Zr2SnPtSe8, sheet, +1.6% uniaxial strain along a shortest lattice vector
functional: GFN1-xTB (tight binding)
computed band gap: 0.19 eV

copper indium oxide (CuInO2) in P4mm
functional: DFT-LDA
volume: 11.5 Å³ per atom
expt.: CuInO2 (R-3m): volume = 13.60 Å³/atom (diffraction)

hexagonal vanadium disilicide
functional: DFT-LDA
transverse speed of sound in a polycrystal: 5.816 km/s
elastic Debye temperature: 827.8 K
expt.: transverse speed of sound = 5.54 km/s (by ultrasonic measurement), Debye temperature = 660 K (calorimetric, low-temperature specific heat)

MgZnTe2 in P3m1, -1% biaxial strain in the (0001) plane
functional: PET-OMat-S (machine-learned potential)
volume: 31.6 Å³ per atom